trigonal MnReYbSb2 (space group P3m1), ε_[0001] = -0.75%, uniaxial by GGA-PBE => unit cell dimension a 3.987 Å, cell length c 8.374 Å, density ρ 9.476 g/cm^3, mean distance to the closest neighbouring atom 2.737 Å, minimum first-shell distance around Sb 2.647 Å, maximum first-shell bond length around antimony 2.737 Å
B2 AlPd (space group Pm-3m), at a pressure of 5 GPa by r2SCAN meta-GGA => unit cell dimension a 3.024 Å, density ρ 8.013 g/cm^3, mean distance to the closest neighbouring atom 2.619 Å, minimum first-shell distance around Pd 2.619 Å, maximum first-shell bond length around palladium 2.619 Å, volumetric change -2.687 %; vs observed: AlPd (CsCl type, Pm-3m) at ambient pressure: a = 3.036 Å (high-temperature form); AlPd (cubic, Pm-3m) at ambient pressure: density 7.812 g/cm³ (phase stable above 1128 K, X-ray)
trigonal Mg2CaAs2 (space group P-3m1) by r²SCAN+D4 => volume per atom 23.1 Å3/atom; vs observed: volume 23.26 Å³/atom (diffraction)
tetragonal ordered SnS0.2Te0.8 (space group I4/mmm), (001)-plane biaxial strain: +1% by GGA-PBE => energy relative to the unstrained structure 2.191 meV/atom, mean biaxial stress (tension positive) 1.103 GPa
orthorhombic ordered In0.4Ga0.6As (space group Imm2), (001)-plane biaxial strain: -2.4% by PET-OMAD-S (machine-learned potential) => energy relative to the unstrained structure 7.743 meV/atom, mean biaxial stress (tension positive) -2.142 GPa
cubic Co4LaSi12 (space group Im-3) by GGA-PBE => magnetization M 0.00 μB/atom
rhombohedral NbTaK2S6 (space group R3m), at a pressure of 4 GPa by r2SCAN meta-GGA => volume per atom 22.2 Å3/atom
trigonal Sn2NiAg (space group P-3m1) by GGA-PBEsol => formation energy -0.07 eV atom⁻¹
monoclinic WTa3C2N2 (space group Cm), (100)-plane biaxial strain: +1.2% by TPSS => electronic density of states near the Fermi level (within about 0.2 eV) 0.401 states/eV per atom
ZrSSe, sheet, on the lattice of PtSSe by GGA-PBE => CBM depth below vacuum 5.22 eV
monoclinic NiPd3Ge4 (space group Pm) by WC => electronic density of states near the Fermi level (within about 0.2 eV) 0.284 states/eV per atom
hexagonal ordered Hg0.5Mg0.5S (space group P6_3mc) by GGA-PBEsol => volume per atom 24.0 Å3/atom
clinopyroxene CoCaSi2O6, non-spin-polarized by PBE+U (remark: doubtful: it includes the strain energy of another functional's geometry) => energy difference ΔE relative to the calculation started from ferromagnetic (FM) order 2209 meV per Co atom
V2SbAsS6 (space group Cm), on the lattice of V2PAsS6 by DFT-LDA => electronic density of states near the Fermi level (within about 0.2 eV) 0.630 states/eV per atom, spin polarisation near the Fermi level 73.95 %, maximum spin magnetic moment on a single atom 1.563 μ_B
tetragonal Al2BiLaO6 (space group P4_2/mcm), at a pressure of 4 GPa by HSEsol (remark: doubtful: the step to a band edge, which was taken from another method's bands, may not hold here) => calculated direct band gap 4.331 eV
cubic RuMoSi (space group F-43m) by GGA-PBE (remark: doubtful) => electronic density of states near the Fermi level (within about 0.2 eV) 0.129 states/eV per atom
monoclinic BiPb (space group C2/m), ε_[100] = +1%, uniaxial by GGA-PBE => unit cell dimension a 16.09 Å, lattice constant b 4.737 Å, cell length c 7.371 Å, density ρ 9.872 g/cm^3, mean distance to the closest neighbouring atom 3.191 Å, minimum first-shell distance around Pb 3.142 Å
monoclinic ordered PtGe0.25Si0.75 (space group Pm), ε_[010] = -0.5%, uniaxial by MACE-MPA-0 (machine-learned potential) => energy relative to the unstrained structure 0.153 meV/atom, tension-positive uniaxial stress -0.634 GPa
monoclinic ZrSi2O6 (space group C2) by GGA-PBE => unit cell dimension a 9.982 Å, lattice constant b 5.003 Å, cell length c 5.898 Å, density ρ 2.746 g/cm^3, mean distance to the closest neighbouring atom 1.669 Å, interaxial angle β in the conventional cell 91.84 degrees
ZrSe2, sheet by PW91 => VBM depth below vacuum 5.68 eV
4H-Ge by MACE-MPA-0 (machine-learned potential) => lowest optical phonon frequency at Γ (imaginary shown as negative) 58.15 1/cm
CdTeMoO6, nanosheet, biaxial in-plane strain ε = +1% by DFT-LDA => energy relative to the unstrained structure 1.332 meV/atom, mean in-plane stress (σxx + σyy)/2 (negative in compression) 1.664 N/m
MgCdHgSe3 (space group P3m1), -1.6% biaxial strain in the (11-20) plane by MACE-MPA-0 (machine-learned potential) => energy relative to the unstrained structure 3.089 meV/atom, mean biaxial stress (tension positive) -1.044 GPa
monoclinic Ni4Pt2FeMn (space group C2/m), ε_[001] = +1.5%, uniaxial by MACE-MPA-0 (machine-learned potential) => energy relative to the unstrained structure 2.180 meV/atom, tension-positive uniaxial stress 3.575 GPa